Task: estimate the PBE+D3(BJ) result for 3R-MoSSe (#160).
Answer: mass density 6.232 g/cm3, avg. NN distance r$_{NN}$ 2.444 angstrom, unit cell dimension a 3.217 angstrom, c 18.46 angstrom and mean Mo-site bond distance (CN = 6) 2.464 angstrom

In the lab, WP (MnP-type, Pnma) shows a density of 12.3 g/cm³.
Q: What does PBEsol give for WP (#187)?
A: The mass density is 12.51 g/cm3, the avg. NN distance r$_{NN}$ is 2.447 angstrom, the unit cell dimension a is 3.211 angstrom, the c is 3.193 angstrom and the mean W-site bond distance (CN = 6) is 2.447 angstrom.

Q: What does PBE give for In2MnFeO6 (R3) (remark: not the ground state)?
A: The mass density is 6.363 g/cm3, the avg. NN distance r$_{NN}$ is 2.003 angstrom, the unit cell dimension a is 5.309 angstrom, the c is 14.00 angstrom and the mean In-site bond distance (CN = 6) is 2.223 angstrom.

As measured, unstrained AuIn2 (Fm-3m) has a density of 10.3 g/cm³.
Task: estimate the PBEsol result for fluorite-type AuIn$_2$ (-0.5% biaxial strain in the (001) plane).
Answer: mass density 10.26 g/cm3, avg. NN distance r$_{NN}$ 2.820 angstrom, shortest Au–neighbor distance in the first coordination shell 2.820 angstrom, first-shell Au bond distance (max.) 2.820 angstrom and relative change in the (001) interplanar spacing 0.528 %

Experimentally, Al (Fm-3m) has a density of 2.698 g/cm³ (at STP).
Task: estimate the r2SCAN result for Al (#141).
Answer: mass density 2.395 g/cm3, avg. NN distance r$_{NN}$ 2.710 angstrom, unit cell dimension a 5.248 angstrom, c 2.718 angstrom and mean Al-site bond distance (CN = 6) 2.713 angstrom

Task: estimate the PBE result for zinc-blende SiGe (F-43m).
Answer: mass density 3.809 g/cm3, avg. NN distance r$_{NN}$ 2.425 angstrom, unit cell dimension a 5.600 angstrom and mean Si-site bond distance (CN = 4) 2.425 angstrom

Task: estimate the PBEsol result for PtAu (Pm-3m).
Answer: mass density 20.39 g/cm3, avg. NN distance r$_{NN}$ 2.747 angstrom, unit cell dimension a 3.172 angstrom and minimum Au–neighbor distance d$_{min}$ 2.747 angstrom

In experiments on HgIn (R-3m), a = 3.576, c = 13.068 Å (diffraction).
Task: estimate the PBE result for HgIn (#166).
Answer: mass density 9.653 g/cm3, avg. NN distance r$_{NN}$ 3.119 angstrom, unit cell dimension a 3.723 angstrom, c 13.56 angstrom and mean Hg-site bond distance (CN = 12) 3.421 angstrom

In the lab, Ag (Fm-3m) shows a density of 10.5 g/cm³ (cubic close-packed) and a = 4.09 Å (fcc, 300 K, derived from recommended density).
Task: estimate the PBEsol result for Ag (Fm-3m).
Answer: mass density 10.78 g/cm3, avg. NN distance r$_{NN}$ 2.865 angstrom, unit cell dimension a 4.051 angstrom and minimum Ag–neighbor distance d$_{min}$ 2.865 angstrom

Q: What does rVV10 give for Ga$_2$NBr (#156)?
A: The mass density is 4.564 g/cm3, the avg. NN distance r$_{NN}$ is 2.319 angstrom, the unit cell dimension a is 3.343 angstrom, the c is 35.09 angstrom and the first-shell ⟨d⟩ at the Br site is 3.146 angstrom.

Task: estimate the PBEsol result for CsLaSn$_2$S$_6$ (#123).
Answer: mass density 4.703 g/cm3, avg. NN distance r$_{NN}$ 2.691 angstrom, unit cell dimension a 4.939 angstrom, c 10.16 angstrom and mean Cs-site bond distance (CN = 4) 3.492 angstrom

Task: estimate the PBEsol result for In$_2$PbHfO$_4$ (#164).
Answer: mass density 6.921 g/cm3, avg. NN distance r$_{NN}$ 2.139 angstrom, unit cell dimension a 3.308 angstrom, c 17.20 angstrom and mean In-site bond distance (CN = 2) 2.700 angstrom

Task: estimate the PBE result for HfTaW (#74).
Answer: mass density 15.67 g/cm3, avg. NN distance r$_{NN}$ 2.864 angstrom, unit cell dimension a 5.378 angstrom, b-axis length 5.564 angstrom, c 7.696 angstrom and mean Ta-site bond distance (CN = 6) 2.746 angstrom

In the lab, W0.50Ta0.50Se2 (alloy, CdCl2 type, R-3m) shows a density of 8.999 g/cm³ (powder, X-ray density).
Task: estimate the PBEsol result for TaWSe$_4$ (#65).
Answer: mass density 8.671 g/cm3, avg. NN distance r$_{NN}$ 2.503 angstrom, unit cell dimension a 8.777 angstrom, b-axis length 8.839 angstrom, c 3.360 angstrom and mean Ta-site bond distance (CN = 6) 2.542 angstrom

In experiments on NbCr2 (Fd-3m), the density is 7.7 g/cm³ and a = 6.99 Å.
Q: What does PBE give for C15 NbCr$_2$ (#227)?
A: The mass density is 7.774 g/cm3, the avg. NN distance r$_{NN}$ is 2.601 angstrom, the unit cell dimension a is 6.955 angstrom and the mean Nb-site bond distance (CN = 16) is 2.916 angstrom.

Task: estimate the PBE+D3(BJ) result for TaReSe$_4$ (#187).
Answer: mass density 9.289 g/cm3, avg. NN distance r$_{NN}$ 2.553 angstrom, unit cell dimension a 3.389 angstrom, c 12.27 angstrom and mean Ta-site bond distance (CN = 6) 2.586 angstrom

Q: What does PBEsol give for GeWO$_5$ (#38)?
A: The mass density is 6.436 g/cm3, the avg. NN distance r$_{NN}$ is 1.857 angstrom, the unit cell dimension a is 3.701 angstrom, the b-axis length is 3.733 angstrom, the c is 12.57 angstrom and the mean Ge-site bond distance (CN = 5) is 1.893 angstrom.

Q: What does PBE give for Ti$_5$Nb$_2$N$_7$ (#12) (C2/m order with 38% unlike pairs)?
A: The mass density is 6.243 g/cm3, the avg. NN distance r$_{NN}$ is 2.121 angstrom, the unit cell dimension a is 10.12 angstrom, the b-axis length is 3.034 angstrom, the c is 9.111 angstrom and the cell angle beta (conventional cell) is 95.88 degrees.

In experiments on CuBr (F-43m), the density is 5.05 g/cm³.
Task: estimate the PBEsol result for CuBr (#225).
Answer: mass density 6.465 g/cm3, avg. NN distance r$_{NN}$ 2.641 angstrom, unit cell dimension a 5.282 angstrom and mean Cu-site bond distance (CN = 6) 2.641 angstrom

Task: estimate the PBEsol result for CuSe$_3$ (#123).
Answer: mass density 5.973 g/cm3, avg. NN distance r$_{NN}$ 2.398 angstrom, unit cell dimension a 2.719 angstrom, c 11.30 angstrom and mean Cu-site bond distance (CN = 6) 2.576 angstrom

Task: estimate the r2SCAN result for AlGaNAs (Cm) (Cm order with 56% unlike pairs).
Answer: mass density 4.738 g/cm3, avg. NN distance r$_{NN}$ 2.076 angstrom, unit cell dimension a 12.31 angstrom, b-axis length 7.074 angstrom, c 6.325 angstrom and cell angle beta (conventional cell) 109.1 degrees

In the lab, Rb2Se3 (Cmc21) shows a = 7.856, b = 10.858, c = 7.977 Å (crystal structure determination, on the paper's own axes).
Q: What does PBEsol give for Rb$_2$Se$_3$ (#36)?
A: The mass density is 4.204 g/cm3, the avg. NN distance r$_{NN}$ is 2.804 angstrom, the unit cell dimension a is 7.598 angstrom, the b-axis length is 10.98 angstrom, the c is 7.720 angstrom and the first-shell ⟨d⟩ at the Rb site is 3.549 angstrom.

Q: What does PBEsol give for Li3Ag3H5Br (P3m1)?
A: The mass density is 5.230 g/cm3, the avg. NN distance r$_{NN}$ is 2.130 angstrom, the unit cell dimension a is 3.149 angstrom, the c is 15.87 angstrom and the mean H-site bond distance (CN = 6) is 2.150 angstrom.

Task: estimate the PBE result for Pt$_2$Ge (#194).
Answer: mass density 16.03 g/cm3, avg. NN distance r$_{NN}$ 2.595 angstrom, unit cell dimension a 4.238 angstrom, c 6.165 angstrom and first-shell ⟨d⟩ at the Pt site 2.836 angstrom